First-principles data

1. Cu3O4 (No. 128): r2SCAN+U ρ 5.33 g/cm3, signed distance to the hull of all other phases (positive above) 113 meV/atom
2. Cu9Be4AuSi4B2S20 (No. 82): Boltzmann equation in r2SCAN ratio of coherence conductivity κc to total lattice thermal conductivity κL at room temperature (BTE with the r2SCAN functional) 28.06 %, max-to-min anisotropy ratio of the phonon thermal conductivity at room temperature from r²SCAN BTE calculations 1.10, 300 K lattice thermal conductivity (LTC) in the lowest-κ direction from r2SCAN Boltzmann transport calculations 1.14 W m⁻¹ K⁻¹, mode-averaged phonon linewidth normalized by frequency at room temperature with the r2SCAN meta-GGA 3.0 %, κl,avg at room temperature (r²SCAN) 1.22 W m⁻¹ K⁻¹
3. BaAg4Al4 (I422), (001) surface: DFT (r2SCAN) surface energy 0.8 J/m2
4. MgCd2Sb2 (No. 137): DFT (r2SCAN) magnetic moment 0.0 μ_B/atom
5. LaZn2 (Imma): isotropic Eliashberg theory in r2SCAN Tc obtained from the isotropic Eliashberg equations with the r²SCAN functional 6.1 K
6. K2Sn2O3 (No. 155): r2SCAN+rVV10 ΔHf -1.6 eV/atom
7. CaMg2Rh (No. 62): DFT (r2SCAN) ρ 3.65 g/cm3, signed distance to the hull of all other phases (positive above) -31 meV/atom, cohesive energy per atom 3.12 eV/atom, Fermi-level density of states 0.45 per eV per atom
8. LuW2C3 (No. 194): anisotropic Eliashberg theory in r2SCAN r2SCAN superconducting critical temperature from the anisotropic Eliashberg equations 6.5 K
9. aluminogermanate sodalite Na4Al3Ge3O12Br: DFT (r2SCAN) shear modulus of elasticity 25 GPa, Young's modulus E 65 GPa
10. Sc2ZnB6 (No. 55): phonons alone in PBEsol, at 300 K 300 K mean free path of conduction electrons 12.3 nm
11. aluminium sulfide (Al2S3) (No. 62): DFT (r2SCAN) V/N 21 Å³ per atom
12. orthorhombic InS (Pnnm): QSGW with the vertex Eg (QSGW with vertex corrections) 2.08 eV, minimum vertical gap Eg,dir at the vertex-corrected QSGW level 2.64 eV; vs lab value: band gap 2.07 eV (β, orthorhombic, indirect), smallest direct gap 2.58 eV (orthorhombic, single crystal, 10 K, optical absorption)